DFT results

* rhombohedral FGdO: r2SCANh largest atomic spin magnetic moment 6.942 μ_B
* cubic CuTi3 (space group Fm-3m, #225): HSE06 largest atomic spin magnetic moment 1.725 μ_B, νH 0.290
* tetragonal CoNNi2Pd (space group P4/mmm, #123): HSE06 (remark: not the ground state) largest atomic spin magnetic moment 2.435 μ_B
* MnPbO3 (space group R-3): mBEEF largest atomic spin magnetic moment 2.752 μ_B
* rhombohedral Br6MnNa2Sn (space group R3, #146): LDA largest atomic spin magnetic moment 4.256 μ_B
* Rb2MnCl4Br2 (space group I4/mmm): AM05+U+SOC largest atomic spin magnetic moment 3.513 μ_B, maximum absolute local orbital moment 0.003 μ_B
* rhombohedral CsNdS2 (space group R-3m, #166): PBEsol largest atomic spin magnetic moment 2.910 μ_B
* trigonal DyMn2O6 (space group P-31m, #162): HSE06 (remark: not the ground state; doubtful: the cell isn't fully relaxed) largest atomic spin magnetic moment 5.551 μ_B
* NaDyS2 (space group R-3m), +1% biaxial strain in the (11-20) plane: MS1 largest atomic spin magnetic moment 4.774 μ_B
* LiMnO2 (space group P2/c): PBEsol largest atomic spin magnetic moment 3.105 μ_B; vs measured: LiMnO2 (Pmmn): ordered moment = 3.69 μB (for Mn, 11 K, neutron powder diffraction)
* tetragonal CuF4Sr (space group I4/mcm, #140): LDA largest atomic spin magnetic moment 0.678 μ_B
* Ba2VO4 (space group I4/mmm), +3% biaxial strain in the (100) plane: HSE06 largest atomic spin magnetic moment 0.848 μ_B, E(ε) − E(0) 14.29 meV atom⁻¹, average in-plane normal stress (+ tensile, − compressive) 4.676 GPa
* Fr2CsCuF6 (space group Fm-3m), on the lattice of Fr2CsAgF6: HSE06 largest atomic spin magnetic moment 1.294 μ_B
* Ba2LaRuO6 (space group R-3), +2% uniaxial strain along [11-20], other dimensions held: r2SCAN (remark: not the ground state) largest atomic spin magnetic moment 1.826 μ_B, E(ε) − E(0) 3.665 meV atom⁻¹, longitudinal stress in uniaxial tension (+) or compression (−) 3.776 GPa; vs measured: unstrained Ba2LaRuO6 (P-1): ordered moment = 1.96 μB (powder, for Ru, neutron diffraction)
* ilmenite NiO3Ti, -0.5% uniaxial strain along [0001]: rVV10+U+SOC (remark: not the ground state) largest atomic spin magnetic moment 1.765 μ_B, maximum absolute local orbital moment 0.144 μ_B; vs measured: unstrained NiO3Ti (R-3): ordered moment = 2.3 μB (for Ni, neutron diffraction)
* 1T-MnO2: PBEsol+SOC largest atomic spin magnetic moment 2.825 μ_B, maximum absolute local orbital moment 0.018 μ_B; vs measured: MnO2 (P42/mnm): ordered moment = 2.34 μB (for Mn)
* rhombohedral MnS2 (space group R-3m, #166): TM largest atomic spin magnetic moment 2.931 μ_B; vs measured: MnS2 (Pa-3): ordered moment = 5 μB (for Mn, 4.2 K)
* CsAuMnTe2 (space group Cmme): LMBJ (remark: not the ground state) largest atomic spin magnetic moment 4.221 μ_B
* tetragonal Br2Cl4K2Mn (space group I4/mmm, #139), +2.4% biaxial strain in the (001) plane: DD-r2SCANH largest atomic spin magnetic moment 3.533 μ_B
* TaV2MoO6 (space group R3), at 5 GPa: PBEsol (remark: doubtful: it relaxed to a cell whose proportions differ from the given one's by over 8%) largest atomic spin magnetic moment 1.489 μ_B
* CuMoO4-III (space group P-1): HLE17 (remark: not the ground state) largest atomic spin magnetic moment 0.580 μ_B
* tetragonal Cs2F5MoO (space group I4mm, #107), -3.6% biaxial strain in the (001) plane: r2SCAN largest atomic spin magnetic moment 0.534 μ_B, E(ε) − E(0) 4.339 meV atom⁻¹, average in-plane normal stress (+ tensile, − compressive) -0.941 GPa
* CuNiGe3O8 (space group Cm), -0.75% biaxial strain in the (100) plane: vdW-DF-C09 largest atomic spin magnetic moment 1.538 μ_B
* trigonal O6RuSrTe (space group P312, #149), -0.8% uniaxial strain along [0001]: BEEF-vdW largest atomic spin magnetic moment 1.473 μ_B, E(ε) − E(0) 0.354 meV atom⁻¹, longitudinal stress in uniaxial tension (+) or compression (−) -0.692 GPa
* tetragonal Cu2O4Si (space group I-42d, #122): HSE03 largest atomic spin magnetic moment 0.805 μ_B
* tetragonal Cl4Fr2I2Mn (space group I4/mmm, #139): TASK largest atomic spin magnetic moment 3.621 μ_B
* Sc3VO4Br4 (space group Fmm2): HSE06+D3(BJ) largest atomic spin magnetic moment 1.654 μ_B
* monoclinic Cl2F2V (space group P2/c, #13): HSE06+D3(BJ) largest atomic spin magnetic moment 0.987 μ_B
* rhombohedral CeRbS2 (space group R-3m, #166): PBEsol+SOC largest atomic spin magnetic moment 0.866 μ_B, maximum absolute local orbital moment 0.692 μ_B
* rhombohedral CrSiTe3 (space group R-3, #148), +0.8% uniaxial strain along [1-100]: r2SCAN+D3(BJ) largest atomic spin magnetic moment 3.320 μ_B, E(ε) − E(0) 0.502 meV atom⁻¹, longitudinal stress in uniaxial tension (+) or compression (−) 0.726 GPa; vs measured: unstrained CrSiTe3 (layered rhombohedral, R-3): ordered moment = 2.86 μB (single crystal, for Cr, 2 K, dc magnetization)
* rhombohedral Br6Cu2Mo (space group R-3, #148): HSEsol largest atomic spin magnetic moment 1.766 μ_B
* CoB2O4 (space group C2/c): HISS (remark: not the ground state) largest atomic spin magnetic moment 2.725 μ_B